Simulation summary

## RhP2 (space group Pbca)
hybrid DFT (HSE06) results
calculated energy band gap: 1.03 eV
experiment: RhP2 (P21/c): optical gap = 1.0 eV (powder, 298 K, approximate, diffuse reflectance)

## TaMoAs2 (space group P-6m2), (11-20)-oriented surface
DFT (r2SCAN) results
surface formation energy: 1.94 J/m2

## LiTb4Ga6Al6 (space group Im-3m)
PBEsol, Reuss's bound at 300 K results
PBEsol Reuss bulk modulus K_R at 300 K: 69.6 GPa

## AgTa3O8 (space group P-1)
DFT (PBEsol) results
magnetic moment per atom: 0.00 μB/atom

## ordered Hg0.5Zn0.5S (space group R3m)
DFT (r2SCAN) results
lattice thermal conductivity κ_a at 300 K from r2SCAN BTE calculations: 2.00 W m-1 K-1
κ_L along b at 300 K (r2SCAN, phonon BTE): 2.00 W m-1 K-1
phonon thermal conductivity along the c axis at 300 K from r2SCAN Boltzmann transport calculations: 1.18 W m-1 K-1
r2SCAN BTE mean free path Λ_50 at 50% thermal conductivity accumulation at 300 K: 9.0 nm
isotopically pure average lattice thermal conductivity at 300 K (r2SCAN, BTE): 1.75 W m-1 K-1
four-phonon scattering rate of heat-carrying phonons normalized to their total rate at 300 K (Boltzmann equation, r2SCAN functional): 30.5 %

## ordered Ta0.5Nb0.5N (space group P-6m2)
r²SCAN, from the Fermi surface results
mean free-carrier plasma frequency ω_pl: 1.08 eV

## LaB3O6 (space group C2/c), temperature: 300
Boltzmann equation in r²SCAN results
r2SCAN BTE lattice thermal conductivity at 300 K, averaged over x, y and z: 5.68 W m-1 K-1
κ_lat along the lowest-conductivity axis (T = 300 K, r²SCAN): 3.40 W m-1 K-1
κ_L,max/κ_L,min (r2SCAN, 300 K): 3
r2SCAN average phonon linewidth-to-frequency ratio at 300 K: 1.7 %
proportion of κ_L due to wave-like phonon tunnelling at 300 K (Boltzmann equation, r2SCAN): 7.53 %

## GaGeAsS (space group P-6m2), carriers: holes
a thermal average over PBEsol's bands (fitted to HSE06's, with spin-orbit coupling) results
valence-band conductivity effective mass based on HSE06 bands: 0.365 m_e

## CaTa2O6 (space group P-31m)
DFT (r2SCAN) results
volume: 13.3 A^3/atom
experiment: CaTa2O6 (Pnma): volume = 12.41 Å³/atom (diffraction)

## VMo2C2 (space group R-3m)
DFT (r2SCAN) results
relative width of the superconducting gap distribution on the Fermi surface in r2SCAN, with any spin-orbit coupling correction: 50 %
defect-free London length λ_L calculated with r2SCAN, including the spin-orbit correction if any: 50 nm
ξ_0 (clean limit, r2SCAN + any SOC correction): 59 nm
r2SCAN λ⟨ω²⟩ with spin-orbit correction where applied: 862 meV²
logarithmically averaged phonon energy ħω_log: 25.3 meV

## Sc2Ru3In (space group P-3m1), (01-12)-oriented surface
DFT (r2SCAN) results
workfunction: 3.69 eV

## Bi4CoRh3Te4 (space group R3)
hybrid DFT (HSE06) results
calculated energy band gap: 0.40 eV

## Tl3Ta2O6 (space group P6_3/mcm)
r²SCAN+rVV10 results
crystal density: 9.44 g/cc
energy above the convex hull of competing phases: 133 meV atom⁻¹
cohesive energy per atom: 5.86 eV atom⁻¹
electronic density of states at the Fermi level N(E_F): 0.10 per eV per atom

## SiOS (space group C222_1)
HSE06 with spin-orbit coupling where it matters, at 300 K results
m*_DOS,h (HSE06): 3.22 m_e

## TiGeSi (space group Fdd2)
DFT (r2SCAN) results
volume: 14.9 A^3/atom

## RbReO4 (space group F-43m)
PBE0 results
calculated smallest direct gap: 6.86 eV
crystal density: 3.77 g/cc
experiment: RbReO4 (H0_4, I41/a): density = 4.99 g/cm³

## Mo4Al3Ge5 (space group P1)
DFT (r2SCAN) results
crystal density: 7.66 g/cc
energy above the convex hull of competing phases: 18 meV atom⁻¹
cohesive energy per atom: 4.61 eV atom⁻¹
electronic density of states at the Fermi level N(E_F): 0.55 per eV per atom

## TlBiTe2 (space group R3m)
DFT (r2SCAN) results
magnetic moment per atom: 0.00 μB/atom

## Ti2V2AlC3 (space group P63/mmc)
DFT (r2SCAN) results
G: 164 GPa
Young modulus: 390 GPa

## α-Al2O3, temperature: 300
hybrid DFT (HSE06) results
BTE-predicted c-direction phonon thermal conductivity κ_ph at 300 K in HSE06: 38.11 W m-1 K-1
experiment: thermal conductivity = 38.9 W/(m K) (corundum, along c, 298 K)

## Ti2NbAg4Au2In (space group P4/mmm)
DFT (r2SCAN) results
crystal density: 10.57 g/cc
energy above the convex hull of competing phases: 67 meV atom⁻¹
electronic density of states at the Fermi level N(E_F): 0.61 per eV per atom

## Cs4Hg3Zn3Ge2Se12 (space group C2/c)
DFT (r2SCAN) results
crystal density: 5.35 g/cc
energy above the convex hull of competing phases: 13 meV atom⁻¹
cohesive energy per atom: 2.75 eV atom⁻¹

## PF3·2HF (space group P1)
hybrid DFT (HSE06) results
calculated smallest direct gap: 7.71 eV

## ordered BeTe0.5Se0.5 (space group I-42d), temperature: 300
Boltzmann equation in r²SCAN results
lattice thermal conductivity (κ_xx + κ_yy + κ_zz)/3 at 300 K in r2SCAN: 42.4 W m-1 K-1
smallest principal value of the lattice thermal conductivity tensor at 300 K from the Boltzmann transport equation with r²SCAN: 41.80 W m-1 K-1
r2SCAN Boltzmann-transport lattice thermal conductivity anisotropy (highest/lowest direction) at 300 K: 1.04
average relative linewidth ⟨Γ/ω⟩ at 300 K from the r2SCAN phonon Boltzmann equation: 0.30 %
proportion of κ_L due to wave-like phonon tunnelling at 300 K (Boltzmann equation, r2SCAN): 0.00 %